La2Mn2O5 (Pbam) by r2SCAN → longest distance from O to its first shell of neighbours 2.004 Å
cubic K$_{3}$WO$_{4}$F (P-43m) by PBEsol (remark: doubtful) → hole mass (harmonic mean over directions) 5.753 m_e
rock-salt InP (Fm-3m) by r2SCAN → volume 20.8 Å³ per atom [expt.: InP (F-43m): volume 25.41 Å³/atom (diffraction)]
tetragonal FePt$_{4}$PdP (P4/mmm) by PBEsol → density of states within about 0.4 eV of the Fermi level 0.560 states/eV per atom, largest spin moment on one atom 3.371 μB, magnetocrystalline anisotropy (positive for an easy axis) -0.407 meV/atom, magnetocrystalline anisotropy per volume (positive for an easy axis) -4.464 MJ/m³, orbital moment of the most magnetic element 0.032 μB
cubic SnTe$_{2}$ (Pa-3), biaxial ε$_{∥}$ = -3%, (111) plane by HLE17 (remark: doubtful: the gap is so narrow that the bands may be crossed or inverted) → computed smallest direct gap 0.175 eV
tetragonal SrPtTl$_{6}$ (P4/mmm) by MACE-MPA-0 (machine-learned potential) (remark: doubtful: it relaxed to a cell whose proportions differ from the given one's by over 8%; without LO-TO splitting) → highest zone-center phonon frequency 91 cm⁻¹
rhombohedral Co$_{2}$AgSb$_{4}$ (R-3m) by PBEsol (remark: without LO-TO splitting) → highest zone-center phonon frequency 210 cm⁻¹
rhombohedral Cd$_{2}$Pb$_{3}$S$_{3}$Se$_{2}$ (R-3m) by HSE06 → computed smallest direct gap 1.301 eV